DFT results

Task: estimate the optB88-vdW result for bixbyite gadolinium oxide.
Answer: energy of formation -3.7 eV per atom
In experiments on Gd2O3 (Ia-3), the formation enthalpy is -1819.6 kJ/mol (298.15 K).

Q: What does r²SCAN+D4 give for cubic perovskite rubidium manganese fluoride?
A: The energy of formation is -3.0 eV per atom.

Task: estimate the r²SCAN+rVV10 result for tetragonal Na₂ZnGe₂Se₆ (No. 140).
Answer: energy of formation -0.7 eV per atom

Q: What does BLYP give for clathrate-I Ba₄Au₃Ge₂₀?
A: The energy of formation is -0.3 eV per atom.

Q: What does PET-OMATPES (a learned potential that was trained on r²SCAN), at its own relaxed structure and not DFT's give for tetragonal Mo5Si3 (I4/mcm)?
A: The energy of formation is -0.4 eV per atom.
In experiments on it, the formation enthalpy is -310.6 kJ/mol, or -0.4024 eV/atom (298 K, thermochemical tables).

Q: What does LAK give for hexagonal CrH (P63/mmc)?
A: The energy of formation is 0.1 eV per atom.
As measured, it has a formation enthalpy of -6 kJ/mol, or -0.031 eV/atom (298 to 423 K).

Task: estimate the DFT (r2SCAN) result for diaspore (AlO(OH)) (Pnma).
Answer: energy of formation -2.5 eV per atom
In the lab, it shows a formation enthalpy of -1000 kJ/mol (evaluated fit to measured solubilities and phase equilibria).

Q: What does RPBE give for monoclinic lithium zinc phosphate (LiZnPO₄) (No. 9)?
A: The energy of formation is -2.0 eV per atom.

Q: What does r²SCAN, corrected for spin-orbit coupling give for orthorhombic Th₂Se₅ (No. 60)?
A: The energy of formation is -1.8 eV per atom.

Q: What does LAK give for rock-salt strontium telluride?
A: The energy of formation is -1.9 eV per atom.

Task: estimate the DFT (PBEsol) result for monoclinic TlAsS₂ (No. 14).
Answer: energy of formation -0.3 eV per atom

Q: What does rev-vdW-DF2 give for hexagonal Ce₃Al (No. 194)?
A: The energy of formation is -0.1 eV per atom.
Measurements on it find a formation enthalpy of -22 kcal/mol (298 K).